Computed values

| formula | symmetry | system | functional | result | expt. |
|---|---|---|---|---|---|
| ThW₆Se₆S₂ | R3̄ | - | r2SCAN+rVV10 | density 10.35 g/cm³; cohesive energy 5.96 eV/atom | - |
| Cs2NdCl5 | Pnma | (001) surface | r2SCAN+rVV10 | surface energy 0.17 J/m² | - |
| In2AlBAs4 | I-4 | (001) surface | r²SCAN | surface energy 0.79 J/m² | - |
| LaCuTe2 | Pnma | - | r2SCAN+rVV10 | formation energy -1.19 eV per atom | - |
| Ti₈Ga₅N₄ | P6̄m2 | - | r²SCAN | formation energy -1.24 eV per atom | - |
| Mn2TiSi | Fm-3m | (100) surface | r²SCAN | surface energy 1.76 J/m² | - |
| CsBa2W2ReO12 | P2/c | - | r²SCAN | magnetic moment 0.00 μB per atom | - |
| Zn₃TeS₂ | Cc | - | r2SCAN+rVV10 | bulk modulus 69 GPa | - |
| Cs₂MgH₄ | I4/mmm | - | r2SCAN+rVV10 | volume 18.9 Å³ per atom | Cs2MgH4 (Pnma): volume 23.59 Å³/atom (diffraction) |
| lanthanum sesquitelluride (La₂Te₃) | Fddd | - | r2SCAN+rVV10 | bulk modulus 28 GPa | - |
| NiMo4S8 | P63mc | - | r²SCAN | bulk modulus 85 GPa | - |
| Y3Cu2Al9 | Immm | - | r²SCAN | bulk modulus 89 GPa | - |
| NaPt | P4/mmm | - | r²SCAN | magnetic moment 0.00 μB per atom | - |
| PtGeAs | P2₁3 | - | r²SCAN | formation energy -0.38 eV per atom | - |
| Hf₂(O₂)(PO₄)₂ | Cmce | - | HSE | calculated least direct gap 6.00 eV; calculated band gap with spin-orbit coupling 5.91 eV | - |
| MnP-type PdGe | Pnma | (001) surface | r²SCAN | surface energy 1.15 J/m² | - |
| rhombohedral sodium hexafluoroarsenate | - | - | r²SCAN | magnetic moment 0.00 μB per atom | - |
| ordered BaHf₀.₅Ti₀.₅O₃ | Fm3̄m | - | r2SCANh | magnetic moment 0.00 μB per atom | - |
| SrAg3Ru4O12 | C2/m | neutral O vacancy, O-rich | r²SCAN | formation energy 3.03 eV | - |
| K₂AuHgC₈ | P6̄m2 | (0001) surface | r²SCAN | surface energy 0.15 J/m² | - |
| TiV₂Tc₃ | P4/mmm | - | r²SCAN | density 8.79 g/cm³; energy above competing phases -1 meV/atom; cohesive energy 5.96 eV/atom; states at Fermi level 0.65 per eV per atom | - |
| BaMgSi | P4/nmm | - | r2SCAN+rVV10 | formation energy -0.49 eV per atom | - |
| WCoRu₂ | Cmcm | - | r²SCAN | formation energy 0.00 eV per atom | - |
| Hf₃NiPt₂AlSnSb | Imm2 | - | r²SCAN | magnetic moment 0.00 μB per atom | - |